Simulation summary

Within r²SCAN, the manganese rhodium nitride Mn3RhN (Pm-3m, #221) (pressure: 12 GPa) is found to have a volume of 10 Å³ per atom.
Within GGA-PBE, Sb2RuAlO6 (C2/m, #12) is found to have a calculated band gap of 0.0 eV.
TiReS3Se (P3m1) was studied in LDA (remark: doubtful), where its formation energy equals -1.0 eV per atom.
Within GGA-PBEsol, a sheet of gallium telluride GaTe (remark: without LO-TO splitting) is found to have a highest zone-center phonon of 288 cm⁻¹.
PbAl2TiO6 (I-42m) (at 10 GPa) was studied in GGA-PBEsol, where its volume equals 10 Å³ per atom.
intermetallic CoCu3 (R-3m, #166) was studied in AM05, where its density of states within about 0.2 eV of the Fermi level equals 0.693 states/eV per atom, its mean Fermi velocity equals 4.184 10⁵ m/s, its spin polarisation near the Fermi level equals -52.19 % and its largest spin moment on one atom equals 1.476 μB.
TaNbMo2Ir4Si4 (Pm, #6) ((001) biaxial strain, ε = -2.4%) was studied in rSCAN, where its magnetic moment equals 0.1 μB per atom.
Within r²SCAN, alpha-NaAlO2 is found to have a lowest optical phonon at the zone centre (negative if imaginary) of 208.4 cm⁻¹, a mean electronic relative permittivity of 2.785, a long-wavelength refractive index (mean over directions) of 1.669 and a birefringence (extraordinary less ordinary index) of -0.057. In experiments on NaAlO2 (Pna21), the refractive index is 1.566 (at 589 nm).
the titanium germanide TiGe (P63/mmc, #194) was studied in r²SCAN (remark: without LO-TO splitting), where its highest zone-center phonon equals 326 cm⁻¹.
Within GGA-PBEsol, HfGeN2 (P4/mmm) (remark: doubtful: it includes the strain energy of another functional's geometry) is found to have a formation energy of -0.7 eV per atom.
Within SevenNet-l3i5 (machine-learned potential), W (Im-3m, #229) ((110) biaxial strain, ε = -1.5%) is found to have an energy relative to the unstrained cell of 9.233 meV/atom and a mean in-plane stress, positive in tension of -6.217 GPa.
Within PBE0@PBE, Ge3Si (R3m) (-2.25% biaxial strain in the (0001) plane) is found to have a calculated band gap of 1.3 eV.
the platinum palladium nickel silicide PtPdNi2Si4 (Pm, #6) (+1.5% strain along [010], no Poisson relaxation) was studied in RPBE, where its density of states within about 0.2 eV of the Fermi level equals 0.289 states/eV per atom.
Within r²SCAN, RuNiAl2 (P4/mmm) (-2% biaxial strain in the (001) plane) is found to have a density of states within about 0.2 eV of the Fermi level of 0.329 states/eV per atom and a mean Fermi velocity of 5.655 10⁵ m/s.
CsVBr3 (P63/mmc) (+1.5% biaxial strain in the (10-10) plane) was studied in GGA-PBEsol (remark: not the ground state), where its magnetic moment equals 0.6 μB per atom.
Li2Sr6SbAsO12 (R-3) (-0.8% biaxial strain in the (11-20) plane) was studied in PET-OMat-S (machine-learned potential), where its volume equals 14 Å³ per atom.
Within MACE-MPA-0 (machine-learned potential), Ca3In (Fm-3m) (+1% biaxial strain in the (001) plane) is found to have an energy relative to the unstrained cell of 0.438 meV/atom and a mean in-plane stress, positive in tension of 0.222 GPa.
MgCd4O5 (Cm) was studied in GGA-PBEsol (remark: doubtful: the gap is so narrow that the bands may be crossed or inverted), where its calculated band gap equals 0.1 eV.
RbBr2F (P4/mmm, #123) was studied in PET-MAD-S 1.6 (machine-learned potential), where its volume equals 30 Å³ per atom.
AlGaO3 (R32) was studied in GGA-PBE, where its calculated smallest direct gap equals 3.864 eV. Experimentally, AlGaO3 (alloy, R-3c) has a band gap of 6.45 eV (film, XPS energy-loss onset).
Within PBE+D3(BJ), beta-SiC (ε_[001] = -1%, uniaxial) is found to have a calculated band gap of 1.2 eV. In the lab, unstrained SiC (β, sphalerite, F-43m) shows a band gap of 2.3 eV (298 K).
Within LDA, Ge3SiO8 (P2/m, #10) ((100) biaxial strain, ε = +1%) is found to have a calculated smallest direct gap of 2.113 eV.
Within GGA-PBE, the scandium indium nitride ScInN2 (Cm, #8) is found to have an electron effective mass of 0.49 electron masses.
Within GGA-PBE, intermetallic RbTl2Bi (Fm-3m, #225) (at the lattice parameters of KTl2Bi) is found to have a mean distance to the nearest neighbour of 3.530 Å and a mean distance from the Rb site to its 8 nearest neighbours of 3.530 Å.